First-principles data

- La2Mn2O3Te2 in I4/mmm: PBEsol+SOC largest on-site spin moment 4.099 μB, maximum magnitude of the site-projected orbital moment 0.029 μB
- GdIr in P6_3/mmc: PBEsol density ρ 12.95 g cm⁻³, average distance from each atom to its closest neighbor 2.786 Å, unit-cell parameter a 4.370 Å, c lattice constant 5.417 Å, average distance from the Gd site to its 6 nearest neighbors 2.864 Å
- TiNiPd2 in P4/mmm: PBEsol c13 158.1 GPa, c33 301.8 GPa, c44 122.7 GPa, isotropic Poisson ratio (VRH) 0.290, longitudinal wave velocity of the polycrystalline aggregate 5.918 km s⁻¹, isotropic aggregate V_S 3.218 km s⁻¹
- PbHg2MgTe4 in I-4: HSE06 enthalpy of formation -0.43 eV per atom
- Sc4InAlN6 in C2/m: r2SCAN cell volume per atom 11.1 Å^3/atom
- Ca2PdSi in Amm2: PET-OMAD-S (machine-learned potential) polycrystalline shear modulus in the Voigt-Reuss-Hill approximation 19.00 GPa, aggregate Young's modulus Y (VRH) 50.42 GPa, isotropic Poisson ratio (VRH) 0.327, longitudinal wave velocity of the polycrystalline aggregate 4.454 km s⁻¹, isotropic aggregate V_S 2.259 km s⁻¹, θ_D from elastic constants 261.6 K
- AgLaZnIn2 in I-4m2: OFR2 average DOS within approximately ±0.2 eV of the Fermi level 0.416 states/eV per atom
- Rh3Cd2Sb in P-3m1: SevenNet-l3i5 (machine-learned potential) cell volume per atom 16.9 Å^3/atom
- HgAl2 in Fm-3m: r2SCAN density ρ 6.968 g cm⁻³, average distance from each atom to its closest neighbor 2.701 Å, unit-cell parameter a 6.237 Å, average distance from the Hg site to its 8 nearest neighbors 2.701 Å
- HfTi2Zn in P4/mmm: TM enthalpy of formation -0.08 eV per atom
- Y2PtSi in Amm2: PBEsol (remark: without LO-TO splitting) highest phonon wavenumber at q = 0 (without LO–TO splitting) 283 cm-1
- MgY2Rh in P4/mmm: PBEsol (remark: doubtful) mean Fermi velocity ⟨v_F⟩ 3.486 10⁵ m/s
- ZnCdSeTe in R3m: PBEsol cell volume per atom 28.0 Å^3/atom
- In2BP3 in I-4m2, under uniaxial strain of -3% in the [001] direction: SOGGA strain-induced change in total energy 5.766 meV per atom, longitudinal stress in uniaxial tension (+) or compression (−) -2.939 GPa
- Ag3SbO4 in P-43n, under uniaxial strain of -2% in the [110] direction: r2SCAN density ρ 6.875 g cm⁻³, average distance from each atom to its closest neighbor 2.064 Å, min. Sb–1NN distance 1.895 Å, first-shell Sb bond distance (max.) 1.900 Å, mean transverse normal strain 0.907 %
- Heusler HfCo2Sn in Fm-3m: MS2 (remark: doubtful: it includes the strain energy of another functional's geometry) enthalpy of formation -0.58 eV per atom
- Bi2ScAlO6 in R3: r2SCAN enthalpy of formation -2.40 eV per atom
- Sr2CuO3 in Immm, +2.4% biaxial strain in the (001) plane, other dimensions held: PBEsol (remark: without LO-TO splitting) highest phonon wavenumber at q = 0 (without LO–TO splitting) 486 cm-1
- Cu2PdZn4 in I4/mmm, in the unit cell of Ir2PdZn4: HSE06 average DOS within approximately ±0.2 eV of the Fermi level 0.272 states/eV per atom
- Ca2MgH6 in P-3m1: PET-OMAD-S (machine-learned potential) enthalpy of formation -0.46 eV per atom
- CsPbTlCl6 in P312, biaxial ε_∥ = +2%, (11-20) plane: mBEEF strain-induced change in total energy 0.649 meV per atom, ⟨σ_∥⟩ (tension positive) 0.194 GPa
- RbAuSe2 in P4/mbm: r2SCAN computed E_gap 1.17 eV
- LiCu3TiTe4 in P-43m: HSE06 computed E_gap 1.78 eV [experiment: band gap 1.34 eV (powder, diffuse reflectance)]
- MgSnPAs in I212121: M06-HF computed E_gap 5.52 eV